| formula | space group | system | lab value | functional | computed band gap [eV] |
|---|---|---|---|---|---|
| Li₂MgSnTe₄ | P2/m, monoclinic | - | - | vdW-DF2 | 0.0 |
| Ti₂TaNbGe₂ | P-4m2, tetragonal | on the lattice of Sc2TaNbGe2 | - | rev-vdW-DF2 | 0.0 |
| InAl₂N₃ | P-3m1, trigonal | +0.8% uniaxial strain along [11-20] | - | HSE12 | 4.2 |
| TlSbTeO₆ | P312, trigonal | +2% biaxial strain in the (0001) plane | - | rev-vdW-DF2 | 1.4 |
| GaAlS2Se | Cm | +2.4% uniaxial strain along [010] | - | r2SCAN | 2.4 |
| NaKH₂ | R3m, rhombohedral | - | - | HSE06 | 3.8 |
| chalcopyrite magnesium silicon arsenide | - | -2% biaxial strain in the (110) plane | unstrained MgSiAs2 (I-42d): optical gap 1.83 eV (at an unstated temperature) | GLLB-SC | 2.0 |
| Zn₄VPN₆ | Cm, monoclinic | - | - | DD-r2SCANH | 2.8 |
| spinel zinc gallate | - | - | - | HSE06 | 4.4 |
| MoSe₂ (molybdenum diselenide) | P6₃mc, hexagonal | - | MoSe2 (2H, P63/mmc): band gap 1.1 eV (bulk, indirect) | LDA | 0.0 |
| KAgO | P4/nmm, tetragonal | - | - | mBJ | 1.3 |
| Sc2CF2 | R-3m | +2.25% biaxial strain in the (0001) plane, other dimensions held | - | HSE06+D3 | 2.1 |